Computed values

Crystal & Space group & Case & Theory & Remark & Ionisation energy [eV] & measured \\
\hline
stishovite (SiO2) & P42/mnm & (110) surface, 14.7 Å film & HSE06@PBE & - & 9.2 & SiO2 (amorphous): ionisation energy = 9.4 eV \\
Sb$_{2}$Te$_{3}$ & R$\bar{3}$m, rhombohedral & sheet, 3 layers thick & LDA & - & 4.7 & - \\
GaSe & P63/mmc & (11-20) surface, 7.7 Å film & PBE & doubtful: the cells may differ in a second way, such as a distortion that only some of them made, so their differences needn't come from the stated change & 5.0 & GaSe (phase not stated): ionisation energy = 5.4 eV \\
KI & Fm-3m & (001) surface, 14.0 Å film & PBEsol & - & 5.7 & KI (Fm-3m): ionisation energy = 7.19 eV (photoelectric threshold) \\
hexagonal InN & - & (11$\bar{2}$0) surface plane, 3.5 Å slab & vdW-DF-cx & - & 5.4 & - \\
rutile O$_{2}$V & - & (001) surface plane, 4.3 Å slab & r2SCAN & - & 5.4 & - \\
P$_{2}$PtSe$_{6}$Sn & C2, monoclinic & sheet, 2 layers thick & HSE06@PBE & - & 5.8 & - \\
α-GeSe & Pnma & sheet, 3 layers & LDA & - & 4.8 & GeSe (orthorhombic (GeS-type, Pnma)): ionisation energy = 5.47 eV (photoemission) \\